First-principles data

the Cd2SSe(11-20) surface in R3m (6.3 Å film) was studied in DFT (PBEsol), where its VBM depth below vacuum equals 5.7 eV. Within DFT (PBE), a nanosheet of HfSe2 is found to have a VBM depth below vacuum of 5.6 eV. Within DFT (PBE), a neutral vacancy on the Sn sublattice (V_Sn) (next to 4 S and 2 Se) in a sheet of SSeSn (27-atom cell) (remark: doubtful) is found to have a VBM depth below vacuum of 6.2 eV. Within r2SCAN+D3(BJ), a nanosheet of GaInSe2 in P3m1 (4 layers) is found to have a VBM depth below vacuum of 5.7 eV. Experimentally, O2Si (amorphous) has an ionisation energy of 9.4 eV. Within DFT (PBE), the (001) surface of stishovite (O2Si) (8.1 Å film) is found to have a VBM depth below vacuum of 6.8 eV. Within DFT (PBEsol), the BaPbS4Sn2(010) surface in C2/m (8.4 Å film) is found to have a VBM depth below vacuum of 4.0 eV. The (11-20) surface of CaPbTe2 in R-3m (4.5 Å film) was studied in PBE0@PBE, where its VBM depth below vacuum equals 5.8 eV. Within HSEsol, the AlNbO4(010) surface in Pnc2 (4.6 Å film) is found to have a VBM depth below vacuum of 10.0 eV. A nanosheet of PtSe4Sn in P2/m (2 layers) was studied in DFT (PBEsol), where its VBM depth below vacuum equals 5.3 eV. the F3Y(010) surface in Pnma (6.9 Å film) was studied in SCAN, where its VBM depth below vacuum equals 9.6 eV. Within r2SCAN+rVV10, a nanosheet of AlCl3 in C2/m (3 layers) is found to have a VBM depth below vacuum of 8.2 eV. the Al2NP(11-20) surface in P3m1 (5.2 Å film) was studied in HSEsol, where its VBM depth below vacuum equals 5.9 eV. Measurements on SnS (Pnma) find an ionisation energy of 4.71 eV (single crystal, 300 K, XPS). Within DFT (PBEsol), the (010) surface of SnS in Pnma (8.0 Å film) is found to have a VBM depth below vacuum of 5.1 eV. the HfO4Zr(100) surface in P21 (10.1 Å film) was studied in DFT (PBEsol), where its VBM depth below vacuum equals 7.1 eV. the BiNaO2(001) surface in C2/c (9.6 Å film) was studied in LAK, where its VBM depth below vacuum equals 4.7 eV. A nanosheet of epsilon-InSe (3 layers) was studied in HSE06@PBE, where its VBM depth below vacuum equals 5.8 eV. the Hg4MgS5(100) surface in I-4m2 (8.3 Å film) was studied in DFT (PBEsol), where its VBM depth below vacuum equals 5.7 eV. Within DFT (LDA), a nanosheet of AlInSSe (remark: doubtful) is found to have a VBM depth below vacuum of 5.8 eV. the CGePbSi(11-20) surface in P3m1 (3.8 Å film) was studied in DFT (PBEsol), where its VBM depth below vacuum equals 4.8 eV. A (110) slab of HfS4Sn (about 8 Å thick ({100} on the underlying cubic axes), with Te for the outermost S) was studied in DFT (PBEsol), where its VBM depth below vacuum equals 5.6 eV. Within DFT (PBE), the GaLuO3(11-20) surface in R3c (8.1 Å film) is found to have a VBM depth below vacuum of 6.3 eV. the GeO4Si(100) surface in Cmmm (12.3 Å film) was studied in optB88-vdW, where its VBM depth below vacuum equals 8.2 eV. Within DFT (PBEsol), the AlAs3Ga2(010) surface in Cmc21 (10.4 Å film) is found to have a VBM depth below vacuum of 5.1 eV. Within optB86b-vdW, the SSeSn2(11-20) surface in R-3m (8.3 Å film) is found to have a VBM depth below vacuum of 4.7 eV. the rutile HfO2(001) surface in P42/mnm (8.1 Å film) was studied in HSE06@PBE, where its VBM depth below vacuum equals 6.5 eV. the Cd2MgS3(11-20) surface in P3m1 (4.1 Å film) was studied in HSE06@PBE, where its VBM depth below vacuum equals 6.9 eV. Within DFT (PBE), the wurtzite CSi(10-10) surface (16.1 Å film, hydrogen-capped) is found to have a VBM depth below vacuum of 4.9 eV. Within DFT (LDA), a sheet of ZnSiCl6 is found to have a VBM depth below vacuum of 7.6 eV. In experiments on S2W (R3m), the ionisation energy is 5.74 eV (film, 1 layer). Within PBE+D3(BJ), a nanosheet of 3R-S2W (2 layers) (remark: doubtful) is found to have a VBM depth below vacuum of 5.2 eV. the Al2Ga3Sb5(100) surface in Imm2 (8.7 Å film) was studied in DFT (r2SCAN), where its VBM depth below vacuum equals 4.9 eV. The (111) surface of diamond-cubic Ge in Fd-3m (6.7 Å film, hydrogen-capped) was studied in HSEsol, where its VBM depth below vacuum equals 5.1 eV. Experimentally, SnS2 (P-3m1) has an ionisation energy of 6.54 eV. Within RPBE+D3, the (110) surface of SnS2 in I-42d (7.6 Å film) is found to have a VBM depth below vacuum of 6.1 eV.